First-principles data

crystal & symmetry & functional & mean atomic volume [Å³/atom] & measured \\
\hline
YZr & Pbcm, no. 57 & DFT-r2SCAN & 28.5 & - \\
Gd3Ni2Rh2Si4 & Immm & DFT-r2SCAN & 17.5 & - \\
Ni$_{20}$Zn$_{3}$B$_{6}$ & Fm-3m, no. 225 & DFT-r2SCAN & 9.7 & volume = 10.14 Å³/atom (diffraction) \\
SrLaZnRuO$_{6}$ & Pc, no. 7 & DFT-r2SCAN & 12.4 & - \\
FeAl$_{2}$O$_{4}$ & I4$_{1}$/amd, no. 141 & r2SCAN+U & 9.7 & FeAl2O4 (Fd-3m): volume = 9.69 Å³/atom (diffraction) \\
CsInPu$_{2}$Cl$_{8}$ & P2/m, no. 10 & r2SCAN+rVV10 & 33.8 & - \\
Nb$_{4}$GaSb$_{2}$ & I4/mcm, no. 140 & DFT-r2SCAN & 19.6 & - \\
HfZrCo$_{2}$Ir$_{2}$Zn$_{2}$ & P-4m2, no. 115 & DFT-r2SCAN & 14.8 & - \\
LaCeBr$_{6}$ & Amm2, no. 38 & r2SCAN+rVV10 & 30.4 & - \\
YAgCr$_{2}$O$_{8}$ & I-4m2, no. 119 & DFT-r2SCAN & 13.3 & - \\
BaPtPb$_{3}$ & I4mm, no. 107 & DFT-r2SCAN & 30.0 & - \\
SrIrAs2 & R-3m & DFT-r2SCAN & 21.1 & - \\
Pd$_{8}$Pt$_{2}$Sb & C2/m, no. 12 & DFT-r2SCAN & 15.4 & - \\
BaNiGa & P21/c & DFT-r2SCAN & 25.4 & - \\
BaBiO$_{3}$ & R-3, no. 148 & DFT-r2SCAN & 18.3 & volume = 16.58 Å³/atom (diffraction) \\
YPtIn$_{6}$ & P4/mmm, no. 123 & DFT-r2SCAN & 24.6 & - \\